When BiTe (P-3m1) is measured, the volume is 33.89 Å³/atom (diffraction). GFN1-xTB (tight binding) gives BiTe (space group F-43m) a volume of 45.5 Å³ per atom.
SCAN predicts that TiN (titanium nitride) has a density of states within about 0.2 eV of the Fermi level of 0.405 states/eV per atom and a mean Fermi velocity of 7.353 10⁵ m/s.
SevenNet-l3i5 (machine-learned potential) gives TiSi3O8 (space group P3m1) (+4.5% biaxial strain in the (10-10) plane, other dimensions held) an energy relative to the unstrained cell of 62.41 meV/atom and a mean in-plane stress, positive in tension of 10.74 GPa.
As measured, Pt2 Sn3 (P63/mmc) has a = 4.33, c = 12.96 Å (D5b). DFT (PBEsol) gives Pt2 Sn3 (space group #194) a lattice constant a of 4.357 Å, a lattice constant c of 13.00 Å, a density of 11.60 g/cm³ and a mean distance to the nearest neighbour of 2.723 Å.
PET-OMat-S (machine-learned potential) gives Hf1 Si4 Ti1 Zr2 (space group #6) (remark: without LO-TO splitting) a top optical phonon of 400 cm⁻¹.
HSE06@PBE gives TaNbO5 (space group Pmn21) a calculated smallest direct gap of 4.567 eV.
Experiment gives unstrained Ge1 O8 Zr3 (I-42m) a = 5.005, c = 10.452 Å (diffraction). DFT (PBE) gives Ge1 O8 Zr3 (space group #121) (+0.8% biaxial strain in the (001) plane) a lattice constant a of 5.082 Å, a lattice constant c of 10.52 Å, a density of 5.800 g/cm³, a mean distance to the nearest neighbour of 1.967 Å, a shortest distance from Zr to its first shell of neighbours of 2.066 Å and a longest distance from Zr to its first shell of neighbours of 2.255 Å.
Experiment gives LiBiO3 (Pccn) an optical gap of 1.7 eV (diffuse reflectance). PBE0@PBE predicts that LiBiO3 (lithium bismuthate) (space group #167) has a calculated smallest direct gap of 2.445 eV.
DFT (PBE) predicts that tetragonal hafnium oxide has a mean electron mass of 0.82 electron masses.
DFT (PBEsol) predicts that Ge1 Pt6 Si2 (space group #189) (-1% uniaxial strain along [11-20]) has a mean transverse strain of 0.478 %.
HSE06 hybrid DFT predicts that Cd3 S1 Te5 Zn3 (space group #156) has a calculated smallest direct gap of 1.301 eV.
DFT (PBEsol) gives Al3 In1 N7 Sc3 (space group #107) (+6.75% shear strain between [110] and [001]) (remark: doubtful: the gap is so narrow that the bands may be inverted) a mean electron mass of 0.29 electron masses.
GLLB-SC gives a sheet of YSnSbS4 (on the lattice of ScSnSbS4) a hole mass (harmonic mean over directions) of 0.413 m_e.
DFT (PBE) predicts that Hf1 Se6 Sn1 Sr2 (space group #12) (at 1.5 GPa) has a lattice constant a of 12.75 Å, a lattice constant b of 7.266 Å, a lattice constant c of 7.401 Å, a density of 5.688 g/cm³, a mean distance to the nearest neighbour of 2.737 Å and a mean distance from the Se site to its 2 nearest neighbours of 2.682 Å.
r2SCAN+rVV10 predicts that melonite (nickel ditelluride) (-3% uniaxial strain along [0001]) has a density of states within about 0.2 eV of the Fermi level of 0.489 states/eV per atom, a mean Fermi velocity of 5.950 10⁵ m/s and a uniaxial stress, positive in tension of -1.758 GPa.
DFT (PBEsol) gives Mg1 O6 Si2 Zn1 (space group #146) a calculated smallest direct gap of 4.727 eV.